Compound  Space group  Case  experiment  Method  Remark  Energy of formation [eV per atom]
karrooite (MgTi2O5)  Cmcm  -  formation enthalpy = -2509.3 kJ/mol (298 K, solution calorimetry)  PET-MAD (a learned potential that was trained on r²SCAN), at its own relaxed structure and not DFT's  -  -3.28
calcite-type ferrous carbonate  -  -  formation enthalpy = -740.57 kJ/mol (siderite, 298 K)  RPBE  -  -1.07
spinel-type potassium cadmium cyanide  -  -  -  HSEsol  -  -0.02
monoclinic OsGe2 (osmium digermanide)  No. 12  -  -  optB88-vdW  -  -0.03
orthorhombic O18Pb2Se5V3  No. 62  -  -  BLYP  it relaxed far from the starting structure  -1.39
cubic Al20LaTi2  No. 227  -  -  PBE+D3  -  -0.24
hexagonal cadmium(II) sulfide  -  -  formation enthalpy = -161.9 kJ/mol (single crystal, 298 K)  vdW-DF3-opt2  -  -0.65
orthorhombic B2CsNbO6  No. 31  -  -  DFT (PBEsol)  -  -2.57
Cs2AgBiBr6  Fm-3m  -  -  r²SCAN+rVV10, corrected for spin-orbit coupling  -  -1.26
alpha-germanium monoselenide  No. 62  -  formation enthalpy = -50.3 kJ/mol (298.15 K)  PET-OMATPES (a learned potential that was trained on r²SCAN), at its own relaxed structure and not DFT's  -  -0.20
wurtzite zinc(II) oxide  No. 186  -  formation enthalpy = -350.5 kJ/mol (hexagonal, 298 K)  MS2  -  -1.41
Cu6Sn5  C2/c  -  formation enthalpy = -77.4 kJ/mol (η', 298 K)  PBE0  -  -0.01
SrHfO3  Pnma  -  formation enthalpy = -1784 kJ/mol (298 K, Kubaschewski's thermochemical tables)  MS2  -  -3.42
tetragonal GeLi2PbS4  No. 121  -  -  HSE06+D3  -  -0.96
tetragonal V5Si3 (pentavanadium trisilicide)  No. 140  -  formation enthalpy = -94 kcal/mol (298 K)  vdW-DF-cx  -  -0.61
orthorhombic BRe3  No. 63  -  -  HSE06+D3  -  -0.29
lithiophilite (LMP)  -  -  -  r²SCAN0  -  -2.57
tetragonal Cu2O2Sr  No. 141  -  -  rVV10  -  -1.54
Y3Sc2Al3O12  Ia-3d  -  -  vdW-DF-cx  -  -3.55
orthorhombic Ba2InTe5Y  No. 36  -  -  DFT (PBE)  -  -1.33
IrS2  Pnma  -  formation enthalpy = -138 kJ/mol  hybrid DFT (HSE06)  -  -0.56
RuO2  Pa-3  -  RuO2 (P42/mnm): formation enthalpy = -72.8 kcal/mol (298 K)  revPBE+D3  -  -0.84
rhombohedral GeNa2S4Sr  No. 161  -  -  RPBE  -  -1.15
B2 iron monoaluminide  -  -  formation enthalpy = -50 kJ/mol (thermochemical measurement)  vdW-DF2  -  -0.33
alpha-indium monochloride  No. 198  -  formation enthalpy = -186 kJ/mol, or -0.964 eV/atom (cubic)  PET-MAD (a learned potential that was trained on r²SCAN), at its own relaxed structure and not DFT's  -  -0.98
tetragonal TbB4 (terbium tetraboride)  No. 127  -  -  vdW-DF-cx  -  -0.64
B2 thallous chloride  -  -  formation enthalpy = -204 kJ/mol (CsCl type)  MS2  -  -0.97
CuFeS2  I-42d  -  formation enthalpy = -194.9 kJ/mol (chalcopyrite, 298.15 K)  DFT (PBEsol)  -  -0.36
orthorhombic KNb3O8 (potassium triniobate)  No. 63  -  -  DFT (PBE)  -  -2.64
cubic HfPtSn  No. 216  -  -  rev-vdW-DF2  -  -0.96
γ-cuprous bromide  -  -  formation enthalpy = -105 kJ/mol (single crystal, 298.15 K)  DFT (PBEsol)  -  -0.21
hexagonal Co3Nb  No. 186  single point on the r2SCAN geometry  Co3Nb (phase not stated): formation enthalpy = -14.1 kcal/mol (298 K)  RPA  from ferromagnetic hcp Co  -0.07